Computed values

1. GaW₃C₂ in No. 194, pressurized to 4 GPa: CHGNet 0.3.0 (machine-learned potential) average volume per atom 12.3 Å³ per atom
2. YGa in Cmcm, +1% uniaxial strain along [100]: PBEsol N(E) within ~0.2 eV of EF 0.838 states/eV per atom, average vF 3.020 10⁵ m/s, strain energy Es 0.505 meV atom⁻¹, uniaxial stress σ (positive in tension) 0.765 GPa
3. GaB₅P₆ in No. 156: r2SCAN N(E) within ~0.4 eV of EF 0.075 states/eV per atom
4. VCo7 in P-6m2: PBEsol (remark: doubtful; without LO-TO splitting) highest optical phonon frequency at Γ 296 cm⁻¹
5. dreyerite (bismuth vanadate): PBEsol Debye temperature from elastic constants 335.9 K
6. Al2Ge3 in Fmmm: optB86b-vdW calculated band gap 0.00 eV
7. ZnCu₄Zr in No. 216: PET-OMat-S (machine-learned potential) polycrystalline longitudinal sound velocity 4.890 km/s, transverse wave speed cT in a polycrystalline solid 2.532 km/s, Debye temperature from elastic constants 351.0 K
8. Y₄SeO₂ in No. 166, -0.5% equibiaxial strain in (112̄0): r2SCAN length of lattice vector c 35.70 Å, crystallographic density Dx 5.685 g cm⁻³, average nearest-neighbor distance 2.483 Å, shortest bond length from O to its first coordination sphere 2.364 Å, longest O–neighbour distance in the first coordination sphere 2.557 Å, strain component in the direction normal to (112̄0) 0.323 %
9. CaPt2ZnSi in P4/nmm: HSE06 (remark: without LO-TO splitting) highest optical phonon frequency at Γ 389 cm⁻¹
10. C4H9NO2Se in P-1: rVV10 average volume per atom 9.0 Å³ per atom
11. BiSnCu in No. 107: r2SCAN+rVV10 ΔHf 0.22 eV per atom
12. Co₂Lu₂Y₂Mg₃ in No. 12, C2/m-ordered, unlike-pair fraction 75%: PBEsol ΔHf -0.15 eV per atom
13. HfPt₆Ge₄ in No. 187: vdW-DF-cx calculated band gap 0.00 eV
14. InLaS₂ in No. 166: r2SCAN calculated band gap 1.82 eV
15. Cr₃V₃Ge₂ in No. 25: r2SCAN average volume per atom 12.4 Å³ per atom
16. Pt₃La in No. 221: PBEsol N(E) within ~0.2 eV of EF 0.593 states/eV per atom, average vF 4.536 10⁵ m/s, arithmetic mean of the Voigt and Reuss shear moduli 60.96 GPa, Young's modulus E in the Hill approximation 163.5 GPa, stiffness matrix element C11 235.3 GPa, stiffness matrix element C12 139.8 GPa
17. Ti₃SrBa₂O₉ in No. 8, +1.5% [001]/[100] shear strain: r2SCAN strain energy Es 1.043 meV atom⁻¹, τ 1.749 GPa
18. HfFePtSi2 in I-4m2, on the lattice of HfFeNiSi2: HSE06 calculated band gap 0.00 eV
19. In4S2Se3Te in Pm, at 4.5 GPa: r2SCAN+rVV10 R at 589 nm 31.98 %, 589 nm refractive index 3.528, optical constant k at λ = 589 nm 0.495, 193 nm refractive index 1.909, optical constant k at λ = 193 nm 2.183
20. Ti₄TaNb₃ in No. 123, keeping the Nb₃TaMo₄ lattice: r2SCAN calculated band gap 0.00 eV
21. In₃AlRh₂Co₂Fe₄Hf₄ in No. 42: PET-OMat-S (machine-learned potential) arithmetic mean of the Voigt and Reuss shear moduli 89.31 GPa, Young's modulus E in the Hill approximation 226.2 GPa, Poisson's ratio νH in the Hill approximation 0.266, polycrystalline longitudinal sound velocity 5.018 km/s, transverse wave speed cT in a polycrystalline solid 2.831 km/s, Debye temperature from elastic constants 378.5 K
22. Pd₅Lu₂B₄ in No. 69: HSEsol+SOC N(E) within ~0.4 eV of EF 0.373 states/eV per atom
23. CdBi2O4 in C2/m: MACE-MPA-0 (machine-learned potential) average volume per atom 17.0 Å³ per atom; vs measured: CdBi2O4 (I41/amd): volume = 17.49 Å³/atom (293 K, diffraction)
24. AgPt₂Fe in No. 123: N12 average volume per atom 14.7 Å³ per atom